Crystal, Space group, lab value, Method, Volume [Å³ per atom]
TaNbAsP, Imm2, -, GGA-PBE, 16.8
AlSc2N3, C2/m, -, PET-OMat-S (machine-learned potential), 10.6
YSc3In2N6, C2/m, -, GGA-PBEsol, 12.2
TaReS4, Pm, -, PET-OMat-S+D3(BJ) (machine-learned potential), 17.8
cubic SrSnO3, Pm-3m, SrSnO3 (Pnma): volume 13.07 Å³/atom (diffraction), MACE-MPA-0 (machine-learned potential), 13.9
YInF6, C2, -, r²SCAN, 19.2
BeO, P42/mnm, volume 6.97 Å³/atom (diffraction), SevenNet-l3i5+D3(BJ) (machine-learned potential), 7.1
BaCaSn2O6, Fm-3m, -, r2SCAN+D3(BJ), 13.5
MgGeCSe, Pmm2, -, r²SCAN, 18.1
Ag3Ge, P-6m2, -, MACE-MPA-0 (machine-learned potential), 18.2
GaAlO3, R3c, -, PET-OMat-S (machine-learned potential), 9.4
AuInO2, R-3m, -, r²SCAN, 14.8